Rb2Li5B7O14 (Ama2): theory against experiment

### Volume
| source | value | notes |
|---|---|---|
| r2SCAN | 10.91 Å³/atom | calculated |
| expt. | 10.79 Å³/atom | 296 K, diffraction |